## rhombohedral CrCsF6 [R-3m, No. 166]
r2SCAN+U results
volume: 17.5 Å³ per atom

## rhombohedral Mn3MgCl8 [R-3m, No. 166]
r2SCAN+U+rVV10 results
volume: 22.7 Å³ per atom

## trigonal ZrTlNaF6 [P-31c, No. 163]
DFT (r2SCAN) results
volume: 18.8 Å³ per atom

## monoclinic YEr2K3S6 [C2/m, No. 12]
r2SCAN+rVV10 results
volume: 25.1 Å³ per atom

## tetragonal AlZnPt2 [P4/mmm, No. 123]
DFT (r2SCAN) results
volume: 14.2 Å³ per atom

## triclinic Ni2MnV3P6O24 [P1, No. 1]
r2SCAN+U results
volume: 11.8 Å³ per atom

## triclinic C16H26N2S2 [P-1, No. 2]
r2SCAN+rVV10 results
volume: 8.8 Å³ per atom
experiment: volume = 9.67 Å³/atom (293 K, diffraction)

## orthorhombic Na2C2 [Immm, No. 71]
DFT (r2SCAN) results
volume: 17.6 Å³ per atom
experiment: volume = 18.05 Å³/atom (diffraction)